Simulation summary

Measurements on Sn3Zr5 (P63/mcm) find a = 8.461 Å (Mn5Si3 type). We ran RPBE on Sn3Zr5 (P6_3/mcm) and found that its unit cell dimension a is 8.596 angstrom and its unit-cell parameter c is 5.847 angstrom.

We ran r2SCAN0 on inverse spinel NiFe2O4 (Imma) (on the r2SCAN+U structure) and found that its calculated band gap is 4.06 eV.

When 2-MnP4 (P-1) is calculated with rev-vdW-DF2, the net magnetization is 0.00 μ_B/atom.

In the lab, Fe2LuO4 (R-3m) shows a saturation moment per atom of 0.4143 μB (charge-ordered layered rhombohedral-derived, magnetisation). When Fe2LuO4 (R-3m) is calculated with BLYP (remark: in its own antiferromagnetic order), the net magnetization is 0.00 μ_B/atom.